Benchmark for Be(NO3)2·4H2O (I-42d)

### Density
| source | value | notes |
|---|---|---|
| r²SCAN+rVV10 | 1.7 g/cm³ | calculated |
| lab | 1.59 g/cm³ | single crystal, measured density |

### Volume
| source | value | notes |
|---|---|---|
| r²SCAN+rVV10 | 9.53 Å³/atom | calculated |
| lab | 10.08 Å³/atom | diffraction |